Calculated properties

* trigonal Hf1 Ta1 Te6 Zr1 (P3m1): rev-vdW-DF2 mean atomic volume 28.5 Å³ per atom
* güggenite (MgCu₂O₃), sheared by +1.5% between the [100] and [001] axes: SCAN computed E_gap 0.00 eV; vs experiment: unstrained MgCu2O3 (Pmmn): band gap = 1.0 eV
* Ni4CuSe8 (F-43m): PET-OMat-S (machine-learned potential) G_Hill 21.63 GPa, polycrystalline Young's modulus (Hill) 57.77 GPa, C11 79.97 GPa, C12 47.77 GPa, C44 26.36 GPa, Poisson's ratio (Hill) 0.335
* cubic Mg1 Sr1 (Pm-3m): DFT (r2SCAN) C44 20.88 GPa, longitudinal wave velocity of the polycrystalline aggregate 3.896 km s⁻¹, aggregate shear-wave velocity V_S 2.283 km s⁻¹, elastic Debye temperature θ_D 226.2 K